Computed values

1. ordered Cs<sub>0.5</sub>Li<sub>0.5</sub>Pb in No. 122: HSE06 calculated minimum direct band gap 0.67 eV
2. HfO<sub>2</sub> in No. 129: HSE06 calculated minimum direct band gap 4.76 eV, mass per unit volume 11.38 g/cm3, decomposition energy (negative if stable) 251 meV atom⁻¹ [observed: HfO2 (monoclinic, P21/c): smallest direct gap 5.61 eV (powder, 300 K, diffuse reflectance); HfO2 (phase not stated): density 10 g/cm³]